First-principles data

HLE17 predicts that RbCdInI6 in P312, No. 149 (remark: doubtful) has a hole effective mass (harmonic mean over directions) of 1.683 m_e.
GGA-PBEsol gives Al3P2N in P-4m2 a Debye temperature from elastic constants of 615.0 K.
MS2 predicts that MgTiGa2 in P4/mmm, No. 123 has a ΔHf of -0.4 eV atom⁻¹.
r²SCAN gives Zr2VAl3 in R-3m, No. 166 (+1.2% uniaxial strain along [0001]) (remark: without LO-TO splitting) a highest phonon wavenumber at q = 0 (without LO–TO splitting) of 462 cm-1.
GGA-PBEsol predicts that SnSi2Ge3 in P3m1, No. 156 (-1% biaxial strain in the (0001) plane) has a perpendicular strain ε⊥ along the (0001) normal of 0.500 %.
RPA@PBEsol predicts that Sc2RuPd in P4/mmm (remark: doubtful: it includes the strain energy of another functional's geometry) has a ΔHf of -0.8 eV atom⁻¹.
rVV10 gives CuSiO3 (copper metasilicate) in Pmma, No. 51 (-1.5% uniaxial strain along [010]) (remark: not the ground state) a calculated bandgap energy of 0.5 eV. Experiment gives unstrained CuSiO3 (dehydrated dioptase, R-3) a band gap of 3.52 eV (powder, 300 K, UV-VIS reflectance).
GGA-PBEsol gives K2ThPbSeS3 in Pm a cell volume per atom of 29 Å3/atom.
HSE gives LiO (lithium peroxide) in P4_2/mnm, No. 136 (+0.8% uniaxial strain along [100]) (remark: without LO-TO splitting) a highest phonon wavenumber at q = 0 (without LO–TO splitting) of 941 cm-1. In the lab, unstrained LiO (P63/mmc) shows a highest zone-centre phonon of 790 cm⁻¹ (powder, Raman).
PET-OMat-S (machine-learned potential) gives SrCuBi in I4_1md, No. 109 (remark: without LO-TO splitting) a highest phonon wavenumber at q = 0 (without LO–TO splitting) of 157 cm-1.
GGA-PBEsol gives LuGeNO2 in Imma, No. 74 a cell volume per atom of 11 Å3/atom.
PET-MAD-S 1.6 (machine-learned potential) gives InBSb2 in P-4m2, No. 115 (-1.6% uniaxial strain along [001]) a cell volume per atom of 25 Å3/atom.